First-principles data

Task: estimate the HSE06 result for Co3Hf2Si in P63/mmc.
Answer: density of states within about 0.4 eV of the Fermi energy 0.453 states/eV per atom, Hill-averaged shear modulus GH 94.15 GPa, VRH Young's modulus 245.0 GPa, elastic stiffness coefficient c11 384.4 GPa, elastic stiffness coefficient c12 81.83 GPa and elastic stiffness coefficient c13 130.4 GPa

Q: What does PBEsol give for W8SiC3 in R-3m?
A: The density of states within about 0.4 eV of the Fermi energy is 0.595 states/eV per atom.

Q: What does optB88-vdW give for Y2Pt10In3Ga in Amm2?
A: The density of states within about 0.4 eV of the Fermi energy is 0.287 states/eV per atom.

Q: What does r2SCAN+SOC give for In2Ru in I4/mcm (on the lattice of RuSn2)?
A: The density of states within about 0.4 eV of the Fermi energy is 0.513 states/eV per atom.

Task: estimate the r2SCAN result for Ba4In4AsP3 in Pm.
Answer: density of states within about 0.4 eV of the Fermi energy 0.176 states/eV per atom

Task: estimate the PBEsol result for TlAuPd2 in P42/mmc.
Answer: density of states within about 0.4 eV of the Fermi energy 0.367 states/eV per atom

Q: What does HSE12s give for Li8AuCu in I41/a (+0.5% biaxial strain in the (001) plane)?
A: The density of states within about 0.4 eV of the Fermi energy is 0.337 states/eV per atom.

Task: estimate the AM05 result for HfZrSbAs in P-6m2.
Answer: density of states within about 0.4 eV of the Fermi energy 0.294 states/eV per atom

Q: What does r2SCAN give for Sn3MnSr in Pm-3m (on the lattice of SrMnGa3)?
A: The density of states within about 0.4 eV of the Fermi energy is 0.397 states/eV per atom, the DOS spin polarization near EF is 21.42 %, the Hill-averaged shear modulus GH is 42.79 GPa, the VRH Young's modulus is 116.0 GPa, the elastic stiffness coefficient c11 is 292.6 GPa and the elastic stiffness coefficient c12 is 55.29 GPa.

Task: estimate the PBEsol result for In8Ga3 in C2/m (on the lattice of In8Sn3) (remark: doubtful: the k-mesh, or the interpolation on it, may be too coarse).
Answer: density of states within about 0.4 eV of the Fermi energy 0.492 states/eV per atom

Task: estimate the r2SCAN result for NiSn4 in P3121.
Answer: density of states within about 0.4 eV of the Fermi energy 0.423 states/eV per atom, Hill-averaged shear modulus GH 26.84 GPa, VRH Young's modulus 70.97 GPa, elastic stiffness coefficient c11 102.3 GPa, elastic stiffness coefficient c12 54.42 GPa and elastic stiffness coefficient c13 43.83 GPa

Q: What does r2SCAN give for CoFeZrSi in P4222?
A: The density of states within about 0.4 eV of the Fermi energy is 0.758 states/eV per atom.

Task: estimate the MS-PBEl result for Ba4SbO6 in R-3c.
Answer: density of states within about 0.4 eV of the Fermi energy 0.220 states/eV per atom

Task: estimate the r2SCAN result for CuSeO3 in P21/m.
Answer: density of states within about 0.4 eV of the Fermi energy 0.307 states/eV per atom, DOS spin polarization near EF -48.72 % and maximum local spin moment 0.545 Bohr magnetons
Experiment gives CuSeO3 (monoclinic, P21/c) an ordered moment of 0.73 μB (for Cu, 1.5 K, neutron diffraction).

Q: What does r2SCAN give for BaV4O6 in P4/mmm?
A: The density of states within about 0.4 eV of the Fermi energy is 0.377 states/eV per atom, the Hill-averaged shear modulus GH is 137.2 GPa, the VRH Young's modulus is 338.7 GPa, the elastic stiffness coefficient c11 is 458.3 GPa, the elastic stiffness coefficient c12 is 106.9 GPa and the elastic stiffness coefficient c13 is 117.1 GPa.

Task: estimate the SOGGA11 result for BaCa3Rh6Cu2 in R3m (-3.6% uniaxial strain along [0001]).
Answer: density of states within about 0.4 eV of the Fermi energy 0.929 states/eV per atom

Task: estimate the SCAN result for Nb3TiSi2Sn2 in P-3m1 (P-3m1 order with 20% unlike pairs).
Answer: density of states within about 0.4 eV of the Fermi energy 0.507 states/eV per atom

Q: What does r2SCAN give for In3NiAg12 in P4/mmm (-1.2% uniaxial strain along [001])?
A: The density of states within about 0.4 eV of the Fermi energy is 0.346 states/eV per atom, the ΔE vs. the undeformed cell is 0.294 meV per atom and the uniaxial stress (+ tensile, − compressive) is -0.407 GPa.

Task: estimate the HSE06 result for B7N3As2Sb2 in R3m.
Answer: density of states within about 0.4 eV of the Fermi energy 0.064 states/eV per atom

Q: What does WC give for Bi6Y5La in C2/m (-2.4% uniaxial strain along [100], other dimensions held)?
A: The density of states within about 0.4 eV of the Fermi energy is 0.179 states/eV per atom.

Task: estimate the r2SCAN result for RuIrMnTi in F-43m.
Answer: density of states within about 0.4 eV of the Fermi energy 0.597 states/eV per atom, DOS spin polarization near EF 75.46 % and maximum local spin moment 3.797 Bohr magnetons

Q: What does PBEsol give for ScCo2Sn in P4/mmm (P4/mmm order with 67% unlike pairs)?
A: The density of states within about 0.4 eV of the Fermi energy is 0.608 states/eV per atom, the DOS spin polarization near EF is 10.67 %, the maximum local spin moment is 0.504 Bohr magnetons, the E_MCA (positive: easy axis, negative: easy plane) is 0.003 meV per atom, the magnetocrystalline anisotropy energy density (positive for an easy axis) is 0.035 MJ/m³ and the orbital moment of the most magnetic element is 0.025 Bohr magnetons.
Measurements on ScCo2Sn (Fm-3m) find an ordered moment of 0.55 μB (for Co, magnetization at 5 K).

Task: estimate the PBEsol result for TaSTe in F-43m (on the lattice of HfSTe).
Answer: density of states within about 0.4 eV of the Fermi energy 0.646 states/eV per atom, elastic stiffness coefficient c11 11.72 GPa, elastic stiffness coefficient c12 35.21 GPa and elastic stiffness coefficient c44 -8.88 GPa

Task: estimate the r2SCAN+rVV10 result for Sc5Ge3 in P63/mcm (+1.6% uniaxial strain along [1-100]).
Answer: density of states within about 0.4 eV of the Fermi energy 0.583 states/eV per atom, ΔE vs. the undeformed cell 3.027 meV per atom and uniaxial stress (+ tensile, − compressive) 3.030 GPa